Within DFT-PBE, a sheet of GeS (-0.5% biaxial strain in its plane) is found to have a theoretical smallest direct gap of 1.838 eV.
Within DFT (LDA), Ba2MnFeO6 (P4/mmm, #123) is found to have a magnetization M of 0.67 μ_B/atom.
Within DFT-PBE, WMoSi4 (C2/m) is found to have an a-axis length of 8.513 Å, a cell parameter along the b axis of 3.226 Å, a lattice parameter c of 6.451 Å, a density ρ of 7.944 g/cm³, an average distance from each atom to its closest neighbor of 2.612 Å and a β angle of the conventional unit cell of 112.3 °.
Within DFT-r2SCAN, PtIrSi2 (Pm) (on the lattice of PtNiSi2) is found to have a density of states within about 0.4 eV of the Fermi energy of 0.139 states/eV per atom.
Within DFT-r2SCAN, In6N5P (P3m1, #156) ((0001) plane strained biaxially by +1.6%) is found to have a density of states within about 0.4 eV of the Fermi energy of 0.053 states/eV per atom, a strain energy of 5.650 meV per atom and a mean in-plane stress σ_∥ (positive = tensile) of 3.313 GPa.
In experiments on VN (Fm-3m), the volume is 8.82 Å³/atom (293 K, diffraction). Within DFT-r2SCAN, rock-salt VN is found to have an atomic volume of 8.7 Å3/atom.
CdHgCl4 (C2/m) was studied in PBE+D3(BJ), where its bulk modulus equals 20 GPa.
Within DFT-PBE, PdAs2O6 (P-31m, #162) is found to have an atomic volume of 11.0 Å3/atom.
Cd2TeSe (P-4m2, #115) ((001) plane strained biaxially by -1.5%) was studied in PW91, where its atomic volume equals 32.6 Å3/atom.
MnMoN2 (P6_3/mmc, #194) was studied in DFT (LDA), where its density of states within about 0.2 eV of the Fermi energy equals 0.474 states/eV per atom and its largest local magnetic moment (spin contribution) equals 1.812 Bohr magnetons.
Within DFT-PBEsol, SrScB4C4 (P4/m, #83) (-3% [110] uniaxial strain) is found to have an atomic volume of 10.1 Å3/atom.
Within PBE+D3, K2SeBr6 (Fm-3m, #225) (-2% [111] uniaxial strain) (remark: doubtful) is found to have an electron effective mass m* of 0.35 m_0.
Within AM05, Ru2Cu5Al5 (R3, #146) ((0001) plane strained biaxially by -1%) is found to have a theoretical band gap E_g of 0.00 eV.
LaBiSc2O6 (P-3m1, #164) was studied in DFT-PBE, where its electron effective mass m* equals 0.53 m_0.
Within AM05, VPtSi (F-43m, #216) is found to have a magnetization M of 0.33 μ_B/atom.
Mg2GeO2Se2 (Cm, #8) (-4.5% [010] uniaxial strain) was studied in vdW-DF-C09, where its theoretical band gap E_g equals 0.38 eV.
Within DFT-PBE, LiAsF6 (R-3) (remark: doubtful: it includes the strain energy of another functional's geometry) is found to have a formation enthalpy of -2.30 eV per atom.
Within GFN1-xTB (tight binding), SnSi5C6 (C2, #5) ((100) plane strained biaxially by +2.4%) is found to have an atomic volume of 12.0 Å3/atom.
Ga2NAs (R3m, #160) was studied in DFT-PBE, where its density of states within about 0.2 eV of the Fermi energy equals 0.136 states/eV per atom and its average Fermi velocity equals 4.139 10⁵ m/s.
Measurements on HfSiO4 (I41/amd) find a highest zone-centre phonon of 1022 cm⁻¹ (powder, Raman spectroscopy). HfSiO4 (F-43m, #216) was studied in DFT-PBEsol (remark: without LO-TO splitting), where its highest phonon wavenumber at q = 0 (without LO–TO splitting) equals 1071 cm^-1.
Ba2ZrPbO6 (I4/m, #87) was studied in MACE-MPA-0 (machine-learned potential) (remark: without LO-TO splitting), where its highest phonon wavenumber at q = 0 (without LO–TO splitting) equals 690 cm^-1.
TaNb2AsO10 (P4mm, #99) was studied in DFT-PBEsol, where its formation enthalpy equals -2.24 eV per atom.
Within DFT-PBEsol, TaMoCN (P-6, #174) is found to have a formation enthalpy of -0.54 eV per atom.
As measured, Se (P3121) has a band gap of 1.81 eV. Within LAK, Se (Pm-3m, #221) is found to have a theoretical band gap E_g of 0.00 eV.